Compound & Symmetry & Case & Theory & Atomic volume [Å³ per atom] & experiment \\
\hline
rhombohedral K$_{7}$TaO$_{6}$ & R3 & - & optB88-vdW & 17.9 & - \\
Ge3Si & Pmma & - & SevenNet-l3i5 (machine-learned potential) & 22.8 & - \\
rock-salt InN & Fm$\bar{3}$m & under uniaxial strain of -1.5% in the [110] direction & DFT-PBEsol & 12.5 & unstrained InN (P63mc): volume 15.39 Å³/atom (diffraction) \\
tetragonal Cu$_{4}$Sn & I4/m & ε$_{biax}$ = +0.8% in the (001) plane & optB88-vdW & 14.1 & - \\